When Ti2WRh (P4/mmm) is calculated with HSE03, the computed band gap is 0.00 eV. When the (001) surface of HfFeGe (P4/nmm) (12.4 Å film) is calculated with HSE, the electronic density of states near the Fermi level (within about 0.2 eV) is 0.326 states/eV per atom. We ran LDA on Ba2HfO4 (I4/mmm) (remark: doubtful: it includes the strain energy of another functional's geometry) and found that its formation energy is -3.64 eV per atom. When the Hf5Co4Zn (110) surface (P4/mmm) (d_slab = 6.7 Å) is calculated with PBEsol+DMFT, the long-time d-shell moment in the paramagnet (maximum over sites) is 0.371 μ_B, the maximum instantaneous local moment of a d shell is 1.494 μ_B and the mass enhancement m*/m is 1.257. When the LiVSe2 (11-20) surface (R3m) (d_slab = 6.7 Å) is calculated with GGA-PBEsol, the surface energy γ is 0.96 J/m^2. When Rb3KZn2SnPb (Pm) is calculated with PET-OMat-S (machine-learned potential), the G_Hill is 6.83 GPa, the VRH-averaged elastic modulus E is 17.15 GPa, the highest Γ-point phonon frequency of the simulation cell is 203.4 cm-1, the mixing energy relative to Rb3KZn2Pb2 and Rb3KZn2Sn2 in the Pm structure is 0.145 meV/atom, the Poisson's ratio ν_H in the Hill approximation is 0.256 and the aggregate compressional wave velocity V_P is 2.333 km/s. We ran HSE12s on HfTaC2 (P4/nmm) and found that its computed band gap is 0.00 eV. When a neutral Sb-on-Co antisite (4-fold site) in MgCo6SbAs3 (P-6m2) (33-site supercell) is calculated with r2SCAN+rVV10, the electronic density of states near the Fermi level (within about 0.4 eV) is 0.508 states/eV per atom, the spin polarization P close to the Fermi level is -3.71 %, the total spin magnetic moment of the cell is 11.86 μ_B and the maximum local spin moment is 1.446 μ_B. When a neutral Al-on-As antisite (site 1 of 5) in Ga3Al3NAs5 (Pm) (24-site supercell) is calculated with r2SCAN+SOC, the electronic density of states near the Fermi level (within about 0.4 eV) is 0.170 states/eV per atom. We ran BEEF-vdW on a neutral Cu-on-Ir antisite (next to 8 Al, 3 Cu and 3 Ir) in IrNi2CuAl4 (Pmm2) (32-atom cell, from the pure elements) (remark: doubtful: it includes the strain energy of another functional's geometry) and found that its energy of formation is 1.38 eV. When a neutral Ge interstitial in Ge3Si (R-3) (64-atom cell, Si-rich) is calculated with MACE-MPA-0 (machine-learned potential) (remark: doubtful: the cell, or its vacuum, may be too small for this result), the energy of formation is 2.19 eV. When substitutional Mn on the Ta site (3-fold site) in Ta2NbMoC3 (R3m) (1/8 substitution) is calculated with GGA-PBEsol, the substitution energy E_sub is 0.79 eV. When a neutral Ti interstitial in Ti4ZnInN2 (P-6m2) (32-atom cell) is calculated with OFR2, the electronic density of states near the Fermi level (within about 0.4 eV) is 0.531 states/eV per atom. We ran r²SCAN on Hf substituting for Y in Y2RuNi (P4/mmm) (1 in 16) and found that its electronic density of states near the Fermi level (within about 0.4 eV) is 0.465 states/eV per atom. As measured, CrPS4 (C2/m) has an ordered moment of 2.8 μB (for Cr, give or take 0.1, at 3 K, by neutron diffraction, on a powder). We ran r2SCAN+rVV10 on CrPS4 (C2/m) and found that its maximum local spin moment is 2.991 μ_B. We ran optB86b-vdW on the Ta5Ru (110) surface (C2/m) (d_slab = 9.2 Å) and found that its WF is 3.99 eV.